DFT results

ZnAl₃AsSe₄ (P1) / PET-MAD-S 1.6+D3(BJ) (machine-learned potential) / min. optical phonon freq. at Γ (imag. as negative) 90.48 cm^-1
TiMnRhGe (F-43m) / DFT-PBEsol / min. optical phonon freq. at Γ (imag. as negative) 216.8 cm^-1
Ba₂DyBiO₆ (Fm-3m) / PET-OMat-S (machine-learned potential) / V/N 16.5 Å³/atom [measured: volume = 15.81 Å³/atom (diffraction)]
HfFeSb (P6₃mc) / DFT-HSE06 / calculated energy band gap 0.00 eV
Ni4PtAl3 (P4/mmm) / PET-OMat-S (machine-learned potential) / c44 115.5 GPa / Poisson's ratio νH in the Hill approximation 0.318 / longitudinal sound velocity vl (polycrystalline) 5.640 km/s / polycrystalline shear wave velocity 2.914 km/s / θD^el 420.9 K
ZnSc₂SnO₆ (R3) / SevenNet-l3i5 (machine-learned potential) / c44 53.09 GPa / Poisson's ratio νH in the Hill approximation 0.320 / longitudinal sound velocity vl (polycrystalline) 6.613 km/s / polycrystalline shear wave velocity 3.400 km/s / θD^el 495.1 K
PtPd₂Zn₆ (C2/m), ε_biax = -0.75% in the (001) plane / DFT-HSE06 / mean density of states in a window of roughly ±0.2 eV centred on EF 0.212 states/eV per atom / total energy per atom referenced to zero strain 0.757 meV/atom / average in-plane normal stress (+ tensile, − compressive) -0.948 GPa
Ir₄Rh₄Zn₄MgAl₃ (P-42m) / DFT (LDA) (remark: doubtful) / mean density of states in a window of roughly ±0.4 eV centred on EF 0.407 states/eV per atom
Pb₄Sn₃S₇ (Imm2) / PET-OMat-S (machine-learned potential) / E_form -0.49 eV per atom
SO2 (P21) / PBEsol+D3 / V/N 16.3 Å³/atom [measured: SO2 (Aea2): volume = 18.45 Å³/atom (143 K, diffraction)]
Nb₂MoRu₄Ag (P4/mmm) / MACE-MPA-0 (machine-learned potential) (remark: doubtful: it relaxed to a cell whose proportions differ from the given one's by over 8%) / V/N 15.6 Å³/atom
In6N3PAs2 (P3m1), P3m1 order with 33% unlike pairs / DFT-r2SCAN / mean density of states in a window of roughly ±0.4 eV centred on EF 0.116 states/eV per atom